First-principles data

Measurements on InAs (F-43m) find a bulk modulus of 58 GPa.
Q: What does DFT (PBEsol) give for wurtzite indium(III) arsenide (P63mc)?
A: The bulk modulus B is 57 GPa.

Task: estimate the DFT (PBEsol) result for L21 Ru2AlTi.
Answer: bulk modulus B 229 GPa

Q: What does PET-OMat-S (machine-learned potential) give for ZrTaC2 (R-3m) (on the lattice of TaNbC2)?
A: The bulk modulus B is 335 GPa.

Q: What does PET-MAD-S 1.6 (machine-learned potential) give for Al3Ga2As5 (R3m)?
A: The bulk modulus B is 67 GPa.

Task: estimate the PET-OMat-S (machine-learned potential) result for Mg2Zn2STe3 (Pmm2).
Answer: bulk modulus B 41 GPa

Q: What does PET-MAD-S 1.6 (machine-learned potential) give for VAlSr4O8 (C2/m)?
A: The bulk modulus B is 130 GPa.

Measurements on InP (F-43m) find a bulk modulus of 71 GPa (from measured elastic constants).
Task: estimate the DFT-LDA result for wurtzite indium(III) phosphide.
Answer: bulk modulus B 70 GPa

Task: estimate the PET-OMat-S (machine-learned potential) result for A15 trichromium silicide.
Answer: bulk modulus B 237 GPa

Task: estimate the DFT (PBEsol) result for InAlPBi (R3m).
Answer: bulk modulus B 51 GPa

When TaC (Fm-3m) is measured, the bulk modulus is 330 GPa.
Task: estimate the DFT (PBEsol) result for rock-salt tantalum monocarbide.
Answer: bulk modulus B 345 GPa

Q: What does DFT (PBEsol) give for Rb2WCl6 (Fm-3m)?
A: The bulk modulus B is 15 GPa.

Q: What does EAM (force field) give for FeTi (Pm-3m)?
A: The bulk modulus B is 141 GPa.

Task: estimate the SevenNet-l3i5 (machine-learned potential) result for Pb2TiVO6 (P4/mmm).
Answer: bulk modulus B 163 GPa

Q: What does DFT (PBEsol) give for Ga2La (P6/mmm)?
A: The bulk modulus B is 74 GPa.

Q: What does PET-OMat-S (machine-learned potential) give for CoRu2Si6 (P-3m1)?
A: The bulk modulus B is 163 GPa.

Task: estimate the DFT (PBEsol) result for ScYN2 (P4/mmm).
Answer: bulk modulus B 186 GPa

Task: estimate the PET-OMat-S (machine-learned potential) result for Co7Mn (Cmm2).
Answer: bulk modulus B 100 GPa

Q: What does MACE-MPA-0 (machine-learned potential) give for Cd2MnS3 (I-4m2)?
A: The bulk modulus B is 52 GPa.

Task: estimate the MACE-MPA-0 (machine-learned potential) result for HgCu2Ni (P4/mmm).
Answer: bulk modulus B 124 GPa

Q: What does PET-OMat-S (machine-learned potential) give for Ge13C3 (Cm)?
A: The bulk modulus B is 73 GPa.

Experiment gives Fe (bcc, Im-3m) a bulk modulus of 168.3 GPa.
Q: What does DFT-LDA give for Fe (iron) (Fm-3m) (remark: doubtful)?
A: The bulk modulus B is 346 GPa.

Q: What does DFT (PBE) give for GaSc3N4 (P4/mmm)?
A: The bulk modulus B is 195 GPa.

Q: What does SevenNet-l3i5 (machine-learned potential) give for GaMn3P (Pm-3m) (remark: not the ground state)?
A: The bulk modulus B is 39 GPa.

Task: estimate the DFT (PBEsol) result for NbTa5 (P2/m).
Answer: bulk modulus B 203 GPa

Task: estimate the PW91 result for MgHgZn3S5 (R3m).
Answer: bulk modulus B 62 GPa

Measurements on Ni (Fm-3m) find a bulk modulus of 188 GPa (fcc, 0 K).
Q: What does WC give for face-centered cubic nickel?
A: The bulk modulus B is 212 GPa.

Q: What does GFN1-xTB (tight binding) give for SnGe (Pmma)?
A: The bulk modulus B is 66 GPa.

When SiC (phase not stated) is measured, the bulk modulus is 226 GPa (ceramic, ultrasonic pulse-echo).
Q: What does vdW-DF-cx give for 2H-silicon carbide (started as wurtzite)?
A: The bulk modulus B is 220 GPa.

Task: estimate the PET-OMat-S (machine-learned potential) result for ZrAg5 (F-43m).
Answer: bulk modulus B 95 GPa

In experiments on H2CdO2 (P-3m1), the bulk modulus is 37.6 GPa (powder, 300 K, X-ray diffraction in a diamond anvil cell).
Task: estimate the r²SCAN+D4 result for beta-H2CdO2.
Answer: bulk modulus B 55 GPa

Q: What does PET-OMAD-S (machine-learned potential) give for GaIn3PSb3 (Pmm2) (on the lattice of In3GaAsSb3)?
A: The bulk modulus B is 42 GPa.

Experiment gives GaN (P63mc) a bulk modulus of 210 GPa (wurtzite, 300 K, adiabatic, from the measured elastic constants).
Task: estimate the Stillinger-Weber (force field) result for wurtzite GaN (P63mc).
Answer: bulk modulus B 206 GPa